Calculated properties

GGA-PBEsol predicts that Cu2MgGeSe4 (space group I-4) has an atomic volume of 22.2 Å³ per atom.
rev-vdW-DF2 predicts that rhombohedral ZrSiC2 (space group R3m) has an atomic volume of 14.0 Å³ per atom.
r²SCAN predicts that orthorhombic Pt3GeS4 (space group Pmm2) has an atomic volume of 19.1 Å³ per atom.
GGA-PBEsol gives tetragonal Bi2MnSr (space group I-4m2) (under 1.5 GPa) an atomic volume of 27.3 Å³ per atom. In experiments on Bi2MnSr (I4/mmm) at ambient pressure, the volume is 30.32 Å³/atom (diffraction).